infinite-layer nickelate GdNiO2, at 4 GPa / DFT (PBEsol) / lattice parameter along the a axis: 3.795 Å / c-axis lattice parameter: 3.125 Å / mass density: 9.147 g/cc / average nearest-neighbor distance: 2.038 Å / min. Ni–1NN distance: 1.898 Å / maximum distance from Ni to its first-shell neighbors: 1.898 Å
Ti10SeS7 (P1), on the lattice of Pt10SeS7 / hybrid DFT (HSE06) / DOS near EF (about ±0.4 eV): 0.571 states/eV per atom
C2H8MgN2O4S2 (P2_1/c), at 8 GPa / DFT-LDA / theoretical band gap Eg: 3.70 eV
Cu3AgAl3 (P1), P1 order with 42% unlike pairs / hybrid DFT (HSE06) / theoretical band gap Eg: 0.00 eV
Cd5SnSTeSe4 (Cm) / EV93 / DOS near EF (about ±0.4 eV): 0.090 states/eV per atom
Co2Ru4Ni6Cu3 (C2/m), -0.75% uniaxial strain along [010] / N12 / DOS near EF (about ±0.4 eV): 1.241 states/eV per atom / spin polarization around the Fermi energy: -6.52 % / maximum atom-resolved spin moment: 0.600 Bohr magnetons
Sc2TaVO8 (Amm2) / DFT (PBEsol) / theoretical direct band gap: 3.248 eV
rutile vanadium dioxide, -2.4% uniaxial strain along [110] / DFT (PBEsol) / volume per atom: 9.5 Å³/atom; vs experimental value: unstrained VO2 (P42/mnm): volume 9.77 Å³/atom (diffraction)
Ga5Al2P3Sb4 (R3m), +2% biaxial strain in the (0001) plane / DFT (r2SCAN) / theoretical band gap Eg: 0.00 eV
Sc2CuGe3 (P-6m2) / hybrid DFT (HSE06) / lowest zone-center optical phonon frequency (negative if imaginary): 57.40 1/cm
stannite Cu2HgGeS4, -1% biaxial strain in the (100) plane / DFT (r2SCAN) / volume per atom: 19.7 Å³/atom; vs experimental value: unstrained Cu2HgGeS4 (I-42m): volume 19.84 Å³/atom (diffraction)
zinc telluride (ZnTe) (Pnma), at 1 GPa / DFT (PBEsol) / theoretical band gap Eg: 0.80 eV; vs experimental value: ZnTe (zincblende, F-43m) at ambient pressure: band gap 2.28 eV (300 K)
AuIn2SnBi (P3m1) / hybrid DFT (HSE06) / DOS near EF (about ±0.2 eV): 0.392 states/eV per atom
Cd3Zn4SSe6 (Cm), +1.5% uniaxial strain along [010], other dimensions held / hybrid DFT (HSE06) / average nearest-neighbor distance: 2.495 Å / min. Se–1NN distance: 2.462 Å / maximum distance from Se to its first-shell neighbors: 2.662 Å
Ba3Pb5O8 (I4mm) / hybrid DFT (HSE06) / theoretical band gap Eg: 2.38 eV
CaAgSn2 (P4/nmm), on the lattice of CaAgBi2 / PET-MAD-S 1.6 (machine-learned potential) / C44: 7.82 GPa / Voigt-Reuss-Hill Poisson ratio ν_VRH: 0.345 / longitudinal wave velocity of the polycrystalline aggregate: 2.744 km s⁻¹ / polycrystalline transverse sound velocity: 1.336 km s⁻¹ / θD^el: 148.8 K
Pd5NiGe4 (Pm) / hybrid DFT (HSE06) / DOS near EF (about ±0.2 eV): 0.162 states/eV per atom
Fe2Pt (C2/m), at 3 GPa / DFT (r2SCAN) / theoretical band gap Eg: 0.00 eV
Sr3LaRuZnO8 (Amm2), +1.6% biaxial strain in the (100) plane, other dimensions held / hybrid DFT (HSE06) / maximum atom-resolved spin moment: 2.129 Bohr magnetons
Hf3Br2Cl4 (P3m1), -0.75% biaxial strain in the (0001) plane / DFT-LDA / theoretical band gap Eg: 0.47 eV
FePO4 (I41/a), at 6 GPa / rev-vdW-DF2+U / maximum atom-resolved spin moment: 4.307 Bohr magnetons; vs experimental value: FePO4 (Pnma): ordered moment 4.15 μB (for Fe, at 2 K, by neutron diffraction, on a powder)
ScMn6Al2Ge4 (P-6m2), spins ferromagnetic / DFT-LDA / DOS near EF (about ±0.4 eV): 0.918 states/eV per atom / spin polarization around the Fermi energy: 36.08 % / maximum atom-resolved spin moment: 1.403 Bohr magnetons
SrZrSeO6 (P312) / hybrid DFT (HSE06) / mass density: 4.681 g/cc / average nearest-neighbor distance: 1.914 Å / lattice parameter along the a axis: 5.240 Å / c-axis lattice parameter: 5.279 Å / ⟨d⟩ from the Se site to its 6 NNs: 1.797 Å
PbSrSTe (R3m) / PET-MAD-S 1.6+D3(BJ) (machine-learned potential) / Voigt–Reuss–Hill shear modulus: 25.59 GPa / VRH Young's modulus: 64.41 GPa / C11: 76.57 GPa / C12: 25.79 GPa / C13: 32.55 GPa / C33: 65.73 GPa